[LDA] Ga3 In1 Sb4 in P-4m2: elastic constant C44 = 35.44 GPa, Poisson's ratio (Hill average) = 0.275, Vickers hardness (empirical estimate) = 4.223 GPa, longitudinal speed of sound in a polycrystal = 3.944 km/s, transverse speed of sound in a polycrystal = 2.197 km/s, elastic Debye temperature = 236.9 K
[PET-OMAD-S (machine-learned potential)] Na1 S2 Y1 in R-3m, at 0.5 GPa: elastic constant C44 = 34.94 GPa, Poisson's ratio (Hill average) = 0.224, longitudinal speed of sound in a polycrystal = 5.485 km/s, transverse speed of sound in a polycrystal = 3.269 km/s, elastic Debye temperature = 385.3 K
[LDA] Mg1 O1: elastic constant C44 = 152.3 GPa, Poisson's ratio (Hill average) = 0.187, longitudinal speed of sound in a polycrystal = 9.769 km/s, transverse speed of sound in a polycrystal = 6.059 km/s, elastic Debye temperature = 955.3 K; vs measured: C44 155.8 GPa (single crystal, 300 K), Poisson's ratio 0.18 (cubic), longitudinal speed of sound 9.707 km/s (rock salt, 300 K, Hill average of single-crystal elastic constants, ultrasonic pulse), transverse speed of sound 6.01 km/s (periclase, 298 K, isotropic average from elastic moduli), Debye temperature 950 K (from elastic constants, approximate value)
[PBEsol] O1 Zn1 in F-43m, at 5 GPa: elastic constant C44 = 57.86 GPa, Poisson's ratio (Hill average) = 0.405, longitudinal speed of sound in a polycrystal = 6.020 km/s, transverse speed of sound in a polycrystal = 2.407 km/s, elastic Debye temperature = 360.6 K; vs measured: O1 Zn1 (P63mc) at ambient pressure: Poisson's ratio 0.345 (isotropic average of measured elastic constants), transverse speed of sound 2945 m/s (single crystal, thickness shear mode), Debye temperature 419 K (298 K, from elastic constants, sound velocities); O1 Zn1 (hexagonal, point group 6mm, P63mc) at ambient pressure: longitudinal speed of sound 6400 m/s (single crystal, extensional mode)
[PET-MAD-S 1.6 (machine-learned potential)] GaScN2 in R-3m, on the lattice of GaAlN2: elastic constant C44 = 228.2 GPa, Poisson's ratio (Hill average) = 0.280, longitudinal speed of sound in a polycrystal = 10.49 km/s, transverse speed of sound in a polycrystal = 5.803 km/s, elastic Debye temperature = 932.3 K
[CHGNet 0.3.0 (machine-learned potential)] Mo1 W3 in P4/mmm: elastic constant C44 = 64.43 GPa, Poisson's ratio (Hill average) = 0.412, longitudinal speed of sound in a polycrystal = 4.816 km/s, transverse speed of sound in a polycrystal = 1.860 km/s, elastic Debye temperature = 248.5 K
[PET-OMAD-S (machine-learned potential)] Rb1 S2 Sc1 in R-3m: elastic constant C44 = 32.77 GPa, Poisson's ratio (Hill average) = 0.242, longitudinal speed of sound in a polycrystal = 5.223 km/s, transverse speed of sound in a polycrystal = 3.046 km/s, elastic Debye temperature = 351.2 K
[PBE] CsCl-type LiHg in Pm-3m: elastic constant C44 = 24.13 GPa, Poisson's ratio (Hill average) = 0.275, longitudinal speed of sound in a polycrystal = 2.417 km/s, transverse speed of sound in a polycrystal = 1.346 km/s, elastic Debye temperature = 168.2 K
[PET-OMat-S (machine-learned potential)] Al1 C2 Nb1 in P3m1: elastic constant C44 = 105.1 GPa, Poisson's ratio (Hill average) = 0.303, longitudinal speed of sound in a polycrystal = 8.095 km/s, transverse speed of sound in a polycrystal = 4.301 km/s, elastic Debye temperature = 616.5 K
[PET-OMat-S (machine-learned potential)] Ge2 Ni1 Ru1 in P4/mmm: elastic constant C44 = 25.78 GPa, Poisson's ratio (Hill average) = 0.406, longitudinal speed of sound in a polycrystal = 4.710 km/s, transverse speed of sound in a polycrystal = 1.875 km/s, elastic Debye temperature = 265.3 K
[MACE-MPA-0 (machine-learned potential)] Cu1 Mg1 O2 in R3m: elastic constant C44 = 25.66 GPa, Poisson's ratio (Hill average) = 0.380, longitudinal speed of sound in a polycrystal = 6.209 km/s, transverse speed of sound in a polycrystal = 2.731 km/s, elastic Debye temperature = 401.2 K
[MACE-MPA-0 (machine-learned potential)] TaAlN2 in P3m1: elastic constant C44 = 62.84 GPa, Poisson's ratio (Hill average) = 0.359, longitudinal speed of sound in a polycrystal = 6.197 km/s, transverse speed of sound in a polycrystal = 2.904 km/s, elastic Debye temperature = 427.4 K